DFT results

Formula & Symmetry & System & experiment & Method & Remark & Result \\
\hline
Au3Ag3Sn2 & P-6m2 & - & - & DFT (PBEsol) & - & lattice constant a 5.968 Å; lattice constant c 4.773 Å; density 12.99 g/cm³; mean distance to the nearest neighbour 2.933 Å \\
Co3Ge2S2 & R-3m & - & - & PET-OMat-S (machine-learned potential) & - & volume 13.9 Å³ per atom \\
AgLuO2 & R-3m & - & a = 3.409, c = 18.588 Å (powder XRD) & DFT (PBE) & - & density 9.176 g/cm³; mean distance to the nearest neighbour 2.346 Å; lattice constant a 3.410 Å; lattice constant c 16.97 Å; mean distance from the Ag site to its 6 nearest neighbours 2.620 Å \\
InGa3Al2N6 & P3m1 & -2.4% biaxial strain in the (0001) plane & - & DFT (PBE) & - & volume 11.6 Å³ per atom \\
LaScO3 & R-3c & at 4 GPa & - & DFT (PBE) & - & hole mass (harmonic mean over directions) 0.830 m_e \\
ordered Ge0.125Si0.875 & P-4m2 & -3% biaxial strain in the (001) plane & - & revPBE & without LO-TO splitting & top optical phonon 511 cm⁻¹ \\
cubic GaAs & - & +3% biaxial strain in the (001) plane, other dimensions held & unstrained GaAs (F-43m): highest zone-centre phonon = 268.2 cm⁻¹ (far-infrared ellipsometry) & SevenNet-0 (machine-learned potential) & without LO-TO splitting & top optical phonon 207 cm⁻¹ \\
HfTiNb2C2N2 & P3m1 & +2% uniaxial strain along [11-20] & - & DFT (PBEsol) & - & density of states within about 0.2 eV of the Fermi level 0.226 states/eV per atom \\
Ti3NiSi4 & Pm & - & - & AM05 & - & density of states within about 0.2 eV of the Fermi level 0.489 states/eV per atom \\
Zr2TaNbS4Se4 & - & two-dimensional structure, +0.75% biaxial strain in its plane & - & rev-vdW-DF2 & doubtful & density of states within about 0.2 eV of the Fermi level 0.515 states/eV per atom \\
ordered Ge0.5Si0.5O2 & Cmmm & +0.75% uniaxial strain along [100] & - & DFT (PBEsol) & - & energy relative to the unstrained cell 0.615 meV/atom; uniaxial stress, positive in tension 3.569 GPa \\
CaZn3O4 & I-42m & -0.5% uniaxial strain along [100] & - & r2SCAN meta-GGA & - & mean electron mass 0.28 electron masses \\
NbNiSi & F-43m & at 4.5 GPa & - & PET-OMAD-S (machine-learned potential) & without LO-TO splitting & top optical phonon 315 cm⁻¹ \\
In4Ga2N3As3 & Cm & - & - & PET-MAD-S 1.6 (machine-learned potential) & - & lowest optical phonon at the zone centre (negative if imaginary) 48.25 cm⁻¹ \\
W2MoReS8 & P3m1 & - & - & GFN1-xTB (tight binding) & doubtful: it relaxed to a cell whose proportions differ from the given one's by over 8%; without LO-TO splitting & top optical phonon 442 cm⁻¹ \\
hexagonal La2O3 & - & +1.5% biaxial strain in the (0001) plane & unstrained La2O3 (Ia-3): volume = 18.62 Å³/atom (diffraction) & DFT (PBEsol) & - & volume 16.1 Å³ per atom \\